Task: estimate the HSEsol result for Sn-site Ge in CaPd4In2Sn (R-3m, No. 166) (14.3% Ge).
Answer: average DOS within approximately ±0.4 eV of the Fermi level 0.261 states/eV per atom

Q: What does r²SCAN give for In-site Si in Ba2Zn4InGe3 (P-4m2, No. 115) (1 in 4)?
A: The unit-cell edge length a is 4.509 Å, the c is 10.88 Å, the average distance from the impurity site to the 4 nearest atoms is 2.582 Å and the per-atom volume change ΔV/V_0 is -1.180 %.

Task: estimate the HSE06 result for the (010) surface plane of CuCd2InSe4 (Cm, No. 8) (10.5 Å film).
Answer: calculated minimum vertical band gap 1.420 eV
In the lab, bulk CuCd2InSe4 (alloy, F-43m) shows a band gap of 1.05 eV.

Task: estimate the optB88-vdW result for a neutral Al monovacancy (site 1 of 2) in LaFeAl2O6 (R3, No. 146) (40-atom cell, from the pure elements) (remark: not the ground state; doubtful: it includes the strain energy of another functional's geometry).
Answer: defect formation energy 8.4 eV

Q: What does r²SCAN give for TiCu2Al (Fm-3m, No. 225)?
A: The R at 589 nm is 42.13 %, the refractive index at a wavelength of 589 nm is 2.588, the imaginary refractive index (589 nm) is 2.240, the refractive index at a wavelength of 193 nm is 1.423 and the imaginary refractive index (193 nm) is 2.757.

Task: estimate the r²SCAN+rVV10 result for Sb substituting for Te in W2Se3Te (Pmm2) (1 in 4).
Answer: unit-cell edge length a 3.354 Å, unit-cell parameter b 13.66 Å, c 5.759 Å, average distance from the impurity site to the 3 nearest atoms 2.752 Å and per-atom volume change ΔV/V_0 0.046 %

Q: What does r²SCAN+SOC give for neutral Ti on the Te site in Ti3Te (Pm-3n, No. 223) (32-atom cell, Ti-rich) (remark: doubtful: it includes the strain energy of another functional's geometry)?
A: The defect formation energy is 0.0 eV.

Q: What does PBEsol give for Sr3SnTe4 (Pmm2)?
A: The volume is 35 Å³ per atom.

Task: estimate the PBEsol result for the (11-20) surface plane of SrPdF6 (R-3m, No. 166) (3.6 Å film).
Answer: surface energy γ 0.2 J/m²

Task: estimate the BEEF-vdW result for neutral Te on the Ga site (site 1 of 2) in In4Ga3Te6Se (P-1, No. 2) (28-atom cell).
Answer: average DOS within approximately ±0.4 eV of the Fermi level 0.439 states/eV per atom

Q: What does HSE06 give for the (10-10) surface plane of Ba2SrS3 (P-3m1, No. 164) (11.4 Å film)?
A: The surface energy γ is 0.9 J/m².

Task: estimate the SevenNet-0 (machine-learned potential) result for the (11-20) surface plane of SrAgBi (R-3m, No. 166) (10.0 Å film).
Answer: surface energy γ 0.4 J/m²